Computed values

- Ta8In [I4/mmm]: r2SCAN lattice constant a 9.861 Å, lattice constant c 3.410 Å, density 15.65 g/cm³, mean distance to the nearest neighbour 2.837 Å
- Fe4O5 [Cmcm, no. 63]: PBEsol (remark: not the ground state) lattice constant a 2.802 Å, lattice constant b 9.548 Å, lattice constant c 12.46 Å, density 6.045 g/cm³, mean distance to the nearest neighbour 1.946 Å; vs measured: a = 2.892, b = 9.798, c = 12.583 Å (Fe4O5-I, CaFe3O5-type orthorhombic, single crystal, 293 K, single-crystal XRD, on the paper's own axes)
- Ag2O3 [Fdd2, no. 43], under biaxial strain of +1% in the (100) plane: r2SCAN lattice constant a 10.43 Å, lattice constant b 13.05 Å, lattice constant c 3.718 Å, density 6.925 g/cm³, mean distance to the nearest neighbour 1.987 Å, shortest distance from Ag to its first shell of neighbours 1.962 Å; vs measured: Ag2O3 (Fdd2): a = 10.49, b = 12.869, c = 3.664 Å (diffraction, on the paper's own axes); unstrained Ag2O3 (Fdd2): density 7.084 g/cm³
- Ga4AuAgPt2 [Pm, no. 6], under biaxial strain of -1% in the (010) plane: r2SCAN lattice constant a 5.801 Å, lattice constant b 3.567 Å, lattice constant c 6.437 Å, density 12.14 g/cm³, mean distance to the nearest neighbour 2.531 Å, shortest distance from Pt to its first shell of neighbours 2.483 Å